First-principles data

VSe (vanadium monoselenide) (Cmcm)
functional: RPBE
calculated E_gap: 0.56 eV

ZnHgSSe (P3m1), +0.8% biaxial strain in the (0001) plane
functional: PBEsol
calculated E_gap: 0.00 eV

Al2YLuO6 (Imm2)
functional: r2SCAN
calculated E_gap: 5.13 eV

SnSiO4 (P2), +3% uniaxial strain along [100]
functional: PBEsol
calculated E_gap: 2.10 eV

ordered HfS1.25Te0.75 (Pm)
functional: rev-vdW-DF2
calculated E_gap: 0.00 eV

CsGeBrI2 (Pmm2)
functional: optB88-vdW
calculated E_gap: 0.73 eV

BaSrTi2O6 (BST50) (Pm)
functional: r2SCAN
calculated E_gap: 2.61 eV
observed: BaSrTi2O6 (alloy, Pm-3m): band gap 3.46 eV (film, optical absorption edge)

InYN2 (I41/amd)
functional: HSE06@PBE
calculated E_gap: 1.93 eV

Na2H2OS (Pm), -0.8% uniaxial strain along [001]
functional: r2SCAN
calculated E_gap: 3.82 eV

MgCdTe2 (P-4m2), -1.2% uniaxial strain along [001]
functional: PBEsol
calculated E_gap: 1.43 eV

ordered W0.25Mo0.75C (P63/mmc), +2.4% biaxial strain in the (0001) plane, other dimensions held
functional: r2SCAN
calculated E_gap: 0.00 eV

Ba2SrTi3O9 (Cmmm), +2% biaxial strain in the (001) plane, other dimensions held
functional: mBJ
calculated E_gap: 2.58 eV

ordered Ba0.5Sr0.5O (R-3m), -4.5% biaxial strain in the (0001) plane, other dimensions held
functional: PBEsol+D3(BJ)
calculated E_gap: 2.05 eV

FeRuTe4 (P2/m)
functional: r2SCAN
calculated E_gap: 0.43 eV

SnPbSc2O6 (R3), +6.75% shear strain between [1-100] and [11-20]
functional: PBEsol
calculated E_gap: 2.21 eV

Ag3Zn3Pb2 (Pmm2)
functional: r2SCAN
calculated E_gap: 0.00 eV

ordered Mg0.5Zn0.5O (P3m1)
functional: PBE
calculated E_gap: 1.57 eV
observed: Mg0.5Zn0.5O (alloy): band gap 4.5 eV (film)

SnSc3B (Pm-3m), at 6 GPa
functional: B3PW91
calculated E_gap: 0.00 eV

Ga2InN3 (P3m1)
functional: PW91
calculated E_gap: 0.34 eV

Sb2S3 (C2/m), +3% biaxial strain in the (001) plane, other dimensions held
functional: PBE0@PBE
calculated E_gap: 1.96 eV
observed: unstrained Sb2S3 (Pnma): band gap 1.62 eV

MgCdZnS3 (P3m1)
functional: HSE06@PBE
calculated E_gap: 2.65 eV

SbI3Cl8 (P-1), +1% uniaxial strain along [100]
functional: r2SCAN+D3(BJ)-ATM
calculated E_gap: 1.45 eV

rock salt rubidium fluoride
functional: HSE06@PBE
calculated E_gap: 7.56 eV
observed: band gap 10.0 eV (approximate value)

Al3BN4 (P-43m), +1.2% biaxial strain in the (001) plane
functional: PBEsol
calculated E_gap: 3.09 eV